Formula	Symmetry	Case	Method	Remark	Ionization energy [eV]	lab value
ordered Cd$_{0.8}$Zn$_{0.2}$Te	I$\bar{4}$, #82	(100)-oriented surface, slab thickness = 20.2 Å	DFT (LDA)	-	5.27	-
Rb2RuCl5Br	I4mm	(100) surface, 14.1 Å film	HSEsol	-	7.07	-
AsISr$_2$	R$\bar{3}$m, #166	(11$\bar{2}$0)-oriented surface, slab thickness = 4.6 Å	EV93	-	3.27	-
avogadrite (BF$_4$K)	Pnma, #62	(100)-oriented surface, slab thickness = 4.3 Å	DFT-PBEsol	-	8.84	-
In$_2$N$_4$ScY	P4mm, #99	(110)-oriented surface, slab thickness = 7.0 Å	DFT (LDA)	-	4.25	-
C$_3$Ca$_3$Se	P$\bar{6}$m2, #187	(11$\bar{2}$0)-oriented surface, slab thickness = 4.0 Å	hybrid DFT (HSE06)	-	3.37	-
ferberite (FeO$_4$W)	-	(001)-oriented surface, slab thickness = 9.8 Å	DFT (r2SCAN)	-	5.62	-
MgY2F8	C2/m	(010) surface, 10.5 Å film	DFT (r2SCAN)	-	8.70	-
CsLaTe2	R-3m	(11-20) surface, 11.7 Å film	HSEsol	-	4.52	-
Cs$_2$SnTe$_4$Zn	I$\bar{4}$2m, #121	(100)-oriented surface, slab thickness = 18.0 Å	DFT-PBEsol	-	5.06	-
SScSe	P$\bar{1}$, #2	(010)-oriented surface, slab thickness = 9.6 Å	DFT-PBEsol	-	5.63	-
HfPt$_2$S$_3$Se$_3$	Cm, #8	2D form, number of layers: 2	vdW-DF-C09	doubtful	5.62	-
Se$_3$Y$_2$	C2/c, #15	(010)-oriented surface, slab thickness = 18.0 Å	hybrid DFT (HSE06)	-	5.92	-
In3SeF7	P3m1	sheet, 1 layer	r2SCAN+D3(BJ)	doubtful	7.85	-
Mn2GeO4	-	(010) film, about 14 Å thick	hybrid DFT (HSE06)	not the ground state	5.06	-
HgSbTeI	Cm	(010) surface, 4.2 Å film	DFT (r2SCAN)	-	5.27	-
InGa4Sb5	I-4	(100) surface, 9.8 Å film	DFT-PBEsol	-	4.86	-
wurtzite CdSe	P63mc	(10-10) surface, 3.7 Å film	HSE06@PBE	-	6.18	CdSe (P63mc): ionisation energy = 6.62 eV (photoemission)
MnSbSe2Br	#62	(001) surface plane, 12.7 Å film	DFT (r2SCAN)	not the ground state	4.89	-
BaInO$_5$Ta	C2/c, #15	(010)-oriented surface, slab thickness = 9.7 Å	HSE12s	-	6.27	-
Ba4SiCl4	C2/m	(110) surface, 13.2 Å film	r2SCAN+D3(BJ)-ATM	-	2.73	-
Mg2Cd3Te5	Imm2	(100) surface, 4.6 Å film	DFT-PBEsol	-	5.61	-
BaSe$_3$Ti	P3m1, #156	(11$\bar{2}$0)-oriented surface, slab thickness = 4.5 Å	MS2	-	5.19	-
S$_3$SeSnTi	-	neutral Sn antisite on the Ti site ($\mathrm{Sn_{Ti}}$) (next to 4 S and 2 Se) in a sheet, 36 atoms per supercell	GAM	doubtful	6.07	-
CdHg$_2$Se$_3$	Cc, #9	(010)-oriented surface, slab thickness = 6.5 Å	DFT (LDA)	-	5.43	-
AlAs$_5$B$_2$Ga$_2$	Cm, #8	(010)-oriented surface, slab thickness = 3.7 Å	hybrid DFT (HSE06)	-	5.88	-
Hg$_3$Se$_2$Te	Cc, #9	(010)-oriented surface, slab thickness = 6.7 Å	mBEEF	-	5.50	-
Cl$_2$Cs$_2$F$_4$Rh	I4/mmm, #139	(100)-oriented surface, slab thickness = 3.5 Å	WC	-	5.50	-
Al$_2$As$_3$Ga	Pmn2$_1$, #31	(100)-oriented surface, slab thickness = 6.0 Å	DFT (r2SCAN)	-	5.53	-
Pb$_3$S$_2$Se$_3$Sn$_2$	R3m, #160	(11$\bar{2}$0)-oriented surface, slab thickness = 4.2 Å	DFT (LDA)	-	4.88	-
CaV2O6	C2/c	(001) surface, 8.3 Å film	HISS	-	8.62	-
TlHgCl3	Pnma	(001) surface, 13.9 Å film	DFT-PBEsol	-	6.35	-